Ac4O2S3F2 [P-3m1]
functional: r²SCAN
maximum phonon frequency: 505 cm-1
maximum longitudinal phonon frequency at the Gamma point: 505 cm-1
phonon band center: 200 cm-1
Debye characteristic temperature from the first moment of the phonon spectrum: 384 K
largest gap in the vibrational density of states (VDOS): 0 cm-1
vibrational zero-point energy: 37.2 meV/atom

Na2NiAlF7 [Imma]
functional: r²SCAN+U
maximum phonon frequency: 713 cm-1
maximum longitudinal phonon frequency at the Gamma point: 709 cm-1

rubidium metaarsenite (RbAsO2) [Pbcm]
functional: r²SCAN
maximum phonon frequency: 856 cm-1
maximum longitudinal phonon frequency at the Gamma point: 856 cm-1
phonon band center: 275 cm-1
Debye characteristic temperature from the first moment of the phonon spectrum: 527 K
largest gap in the vibrational density of states (VDOS): 127 cm-1
vibrational zero-point energy: 51.1 meV/atom

Ba2PtTiO6 [Fm-3m]
functional: r²SCAN
maximum phonon frequency: 749 cm-1
phonon band center: 311 cm-1
Debye characteristic temperature from the first moment of the phonon spectrum: 597 K
largest gap in the vibrational density of states (VDOS): 54 cm-1
vibrational zero-point energy: 57.8 meV/atom
heat capacity per unit mass at constant volume and 298 K: 0.330 J/(g K)

AgPtSbO6 [P-31c]
functional: r²SCAN
remark: may be too low, without LO-TO splitting
maximum phonon frequency: 639 cm-1

Ag3PSe4 [Pmn2_1]
functional: r²SCAN
maximum phonon frequency: 421 cm-1
maximum longitudinal phonon frequency at the Gamma point: 421 cm-1
phonon band center: 140 cm-1
Debye characteristic temperature from the first moment of the phonon spectrum: 268 K
largest gap in the vibrational density of states (VDOS): 155 cm-1
vibrational zero-point energy: 26.0 meV/atom

FeCr4F12 [Immm]
functional: r²SCAN+U
remark: has imaginary modes; may be too low, without LO-TO splitting
maximum phonon frequency: 564 cm-1

famatinite-type Cu3AsSe4
functional: r²SCAN
maximum phonon frequency: 231 cm-1
phonon band center: 142 cm-1
Debye characteristic temperature from the first moment of the phonon spectrum: 273 K
largest gap in the vibrational density of states (VDOS): 0 cm-1
vibrational zero-point energy: 26.4 meV/atom
heat capacity per unit mass at constant volume and 298 K: 0.328 J/(g K)
expt.: Debye temperature 169 K (300 K)

CrVO4-type vanadium(III) phosphate
functional: r²SCAN+U
maximum phonon frequency: 1166 cm-1
maximum longitudinal phonon frequency at the Gamma point: 1165 cm-1
phonon band center: 510 cm-1
Debye characteristic temperature from the first moment of the phonon spectrum: 977 K
largest gap in the vibrational density of states (VDOS): 162 cm-1
vibrational zero-point energy: 94.8 meV/atom

spinel tricobalt tetroxide
functional: r²SCAN+U
maximum phonon frequency: 723 cm-1
phonon band center: 439 cm-1
Debye characteristic temperature from the first moment of the phonon spectrum: 843 K
largest gap in the vibrational density of states (VDOS): 0 cm-1
vibrational zero-point energy: 81.7 meV/atom
heat capacity per unit mass at constant volume and 298 K: 0.497 J/(g K)
expt.: Debye temperature 525 K (298 K, diffraction, neutron temperature factor)

CuAlTeSe [I2_12_12_1]
functional: r²SCAN
maximum phonon frequency: 359 cm-1
maximum longitudinal phonon frequency at the Gamma point: 358 cm-1
phonon band center: 170 cm-1
Debye characteristic temperature from the first moment of the phonon spectrum: 326 K
largest gap in the vibrational density of states (VDOS): 117 cm-1
vibrational zero-point energy: 31.6 meV/atom

Na2Ho2B2TeO10 [P2_1/c]
functional: r²SCAN
maximum phonon frequency: 1471 cm-1
maximum longitudinal phonon frequency at the Gamma point: 1466 cm-1
phonon band center: 441 cm-1
Debye characteristic temperature from the first moment of the phonon spectrum: 847 K
largest gap in the vibrational density of states (VDOS): 213 cm-1
vibrational zero-point energy: 82.1 meV/atom

AgB2PO6 [C2/c]
functional: r²SCAN+rVV10
maximum phonon frequency: 1456 cm-1
maximum longitudinal phonon frequency at the Gamma point: 1456 cm-1

SrSnIrO6 [P-31c]
functional: r²SCAN
maximum phonon frequency: 704 cm-1
phonon band center: 354 cm-1
Debye characteristic temperature from the first moment of the phonon spectrum: 679 K
largest gap in the vibrational density of states (VDOS): 93 cm-1
vibrational zero-point energy: 65.8 meV/atom
heat capacity per unit mass at constant volume and 298 K: 0.346 J/(g K)

SrMnPF [P4/nmm]
functional: r²SCAN
maximum phonon frequency: 383 cm-1
maximum longitudinal phonon frequency at the Gamma point: 378 cm-1
phonon band center: 206 cm-1
Debye characteristic temperature from the first moment of the phonon spectrum: 395 K
largest gap in the vibrational density of states (VDOS): 11 cm-1
vibrational zero-point energy: 38.3 meV/atom

Ba2MnO3F [P4/nmm]
functional: r²SCAN+U
remark: may be too low, without LO-TO splitting
maximum phonon frequency: 502 cm-1

Sr3MnN3 [P6_3/m]
functional: r²SCAN
maximum phonon frequency: 692 cm-1
phonon band center: 252 cm-1
Debye characteristic temperature from the first moment of the phonon spectrum: 483 K
largest gap in the vibrational density of states (VDOS): 150 cm-1
vibrational zero-point energy: 46.8 meV/atom
heat capacity per unit mass at constant volume and 298 K: 0.417 J/(g K)

CrGeWO6 [P4_2nm]
functional: r²SCAN+U
maximum phonon frequency: 843 cm-1
phonon band center: 425 cm-1
Debye characteristic temperature from the first moment of the phonon spectrum: 815 K
largest gap in the vibrational density of states (VDOS): 16 cm-1
vibrational zero-point energy: 79.0 meV/atom
heat capacity per unit mass at constant volume and 298 K: 0.390 J/(g K)

GdSI [Pmmn]
functional: r²SCAN+rVV10
maximum phonon frequency: 329 cm-1
maximum longitudinal phonon frequency at the Gamma point: 322 cm-1
phonon band center: 137 cm-1
Debye characteristic temperature from the first moment of the phonon spectrum: 263 K
largest gap in the vibrational density of states (VDOS): 33 cm-1
vibrational zero-point energy: 25.5 meV/atom

Sr2Ru3O10 [P-1]
functional: r²SCAN
remark: has imaginary modes; may be too low, without LO-TO splitting
maximum phonon frequency: 834 cm-1

niobium tin carbide MAX phase [P6_3/mmc]
functional: r²SCAN
maximum phonon frequency: 622 cm-1
phonon band center: 264 cm-1
Debye characteristic temperature from the first moment of the phonon spectrum: 506 K
largest gap in the vibrational density of states (VDOS): 263 cm-1
vibrational zero-point energy: 49.0 meV/atom
heat capacity per unit mass at constant volume and 298 K: 0.267 J/(g K)
expt.: Debye temperature 380 K (calorimetric, low-temperature heat capacity)

Sm3CuSiS7 [P6_3]
functional: r²SCAN
maximum phonon frequency: 571 cm-1
maximum longitudinal phonon frequency at the Gamma point: 570 cm-1
phonon band center: 220 cm-1
Debye characteristic temperature from the first moment of the phonon spectrum: 421 K
largest gap in the vibrational density of states (VDOS): 95 cm-1
vibrational zero-point energy: 40.9 meV/atom

Ba7Cl2F12 [P-6]
functional: r²SCAN
maximum phonon frequency: 355 cm-1
maximum longitudinal phonon frequency at the Gamma point: 355 cm-1
phonon band center: 172 cm-1
Debye characteristic temperature from the first moment of the phonon spectrum: 331 K
largest gap in the vibrational density of states (VDOS): 11 cm-1
vibrational zero-point energy: 32.1 meV/atom

Cu4ZnFeGe2S8 [Amm2]
functional: r²SCAN
maximum phonon frequency: 386 cm-1
maximum longitudinal phonon frequency at the Gamma point: 380 cm-1
phonon band center: 213 cm-1
Debye characteristic temperature from the first moment of the phonon spectrum: 409 K
largest gap in the vibrational density of states (VDOS): 65 cm-1
vibrational zero-point energy: 39.7 meV/atom